First-principles data

Crystal, Symmetry, System, Theory, Remark, Result, lab value
demicheleite-(Cl) (BiSCl), Pnma, -, DFT-r2SCAN, -, hole effective mass (harmonic mean over directions) 0.774 m0, -
cubic cadmium fluoride, -, -, DFT-PBEsol, -, "lowest zone-centre optic mode frequency (negative when imaginary) 218.2 cm^-1; orientationally averaged electronic relative permittivity ε_r,∞ 2.901; directionally averaged long-wavelength refractive index 1.703; birefringence Δn (n_e − n_o) 0.000", "electronic permittivity = 2.4 (fluorite), refractive index = 1.56 (at 589 nm, 298 K)"
TiAg, P4/nmm, -, PET-OMat-S (machine-learned potential), -, formation energy from the elements -0.05 eV/atom, "formation enthalpy = -3.199 kJ/mol (powder, direct synthesis calorimetry)"
zinc-blende indium nitride, -, -, PET-MAD-S 1.6 (machine-learned potential), -, formation energy from the elements -0.11 eV/atom, InN (P63mc): formation enthalpy = -4.2 kcal/mol (298 K)
orthorhombic Al₃PAs₂, Imm2, -, DFT-PBEsol, -, lowest zone-centre optic mode frequency (negative when imaginary) 92.02 cm^-1, -
orthorhombic Hf₄ZrCN₄, Imm2, (001)-plane biaxial strain: -0.8%, MACE-MPA-0 (machine-learned potential), -, cell volume per atom 11.8 Å³/atom, -
monoclinic Y₂ScInN₄, Cm, "(001) plane strained biaxially by +2%, remaining dimensions unchanged", DFT-PBEsol, without LO-TO splitting, ω_max(Γ) 562 cm^-1, -
orthorhombic ordered Zr₀.₂₅Ti₀.₇₅Si, Cmc2₁, (100)-plane biaxial strain: +1.5%, DFT-r2SCAN, -, largest Zr–ligand distance in the first coordination shell 2.891 angstrom; lattice strain Δd/d_0 of the (100) planes -1.078 %, -
monoclinic Co₂AlBi, P2₁, "ε_[010] = -0.5%, uniaxial", DFT-PBE, -, E_strain 0.155 meV/atom; stress along the uniaxial loading direction (positive for tension) -0.652 GPa, -
rhombohedral GaAl₄P₄As, R3m, -, DFT-r2SCAN, -, CBM effective mass 0.33 m0, -
rock-salt BaO, Fm-3m, -, HSE06@PBE, -, theoretical direct band gap 3.633 eV, "smallest direct gap = 3.98 eV (NaCl type, single crystal, 2 K, direct gap at X point)"
tetragonal MnCoNi₆, P4/mmm, -, DFT-PBEsol, -, density of electronic states g(E) within roughly 0.2 eV on either side of the Fermi level 1.200 states/eV per atom; electron spin polarization in an energy window around E_F -63.59 %; max. atomic spin moment m_s 3.339 Bohr magnetons, -
monoclinic Ti₆CN₅, P2/m, "uniaxial ε_[010] = +3%, ε_⊥ = 0", DFT-r2SCAN, "doubtful: the average over energy may be far from the value at the Fermi level itself, and can even change the other way", density of electronic states g(E) within roughly 0.4 eV on either side of the Fermi level 0.401 states/eV per atom, -
bcc sodium, -, -, PBEsol+SOC, -, cell volume per atom 35.8 Å³/atom, "volume = 37.71 Å³/atom (5 K, diffraction)"
monoclinic TiSn₂Se₆, C2/m, "ε_[010] = -1%, uniaxial", DFT (LDA), -, density of electronic states g(E) within roughly 0.2 eV on either side of the Fermi level 0.323 states/eV per atom, -
monoclinic Sr₂MnMoO₆, P2₁/c, -, DFT-r2SCAN, -, magnetic moment 0.00 μ_B/atom, -
monoclinic ordered Si₀.₅Ge₀.₂₅Sn₀.₂₅, Cm, "ε_[100] = -2.4%, uniaxial", DFT-PBE, -, density of electronic states g(E) within roughly 0.4 eV on either side of the Fermi level 0.116 states/eV per atom; E_strain 4.978 meV/atom; stress along the uniaxial loading direction (positive for tension) -2.656 GPa, -
tetragonal TiCrN₂, P4/mmm, (110)-plane biaxial strain: +2.4%, r2SCAN+rVV10, -, density of electronic states g(E) within roughly 0.2 eV on either side of the Fermi level 0.306 states/eV per atom; ⟨v_F⟩ 6.002 10⁵ m/s; electron spin polarization in an energy window around E_F -17.10 %; max. atomic spin moment m_s 2.659 Bohr magnetons, -
monoclinic Fe₂MnPtB₄, Pm, -, DFT-PBEsol, -, theoretical VBM–CBM gap 0.00 eV, -
cubic ordered Si₀.₆₂₅Ge₀.₃₇₅, P4̄3m, (111)-plane biaxial strain: -1.2%, Tersoff (force field), -, E_strain 3.918 meV/atom; average in-plane stress (tensile positive) -2.534 GPa, -
rhombohedral PbIn, R3̄m, -, MACE-MPA-0 (machine-learned potential), -, cell volume per atom 29.8 Å³/atom, -
rhombohedral ordered Mg₀.₈Cd₀.₂Te, R3m, -, PBE+D3(BJ), -, hole effective mass (harmonic mean over directions) 0.397 m0, -
CdBe4S3Se2, R3m, -, r2SCAN+rVV10, -, hole effective mass (harmonic mean over directions) 0.691 m0, -
monoclinic WMo₃S₃Te₅, Pm, "(001) plane strained biaxially by +1.6%, remaining dimensions unchanged", HSE06@PBE, -, theoretical VBM–CBM gap 1.00 eV, -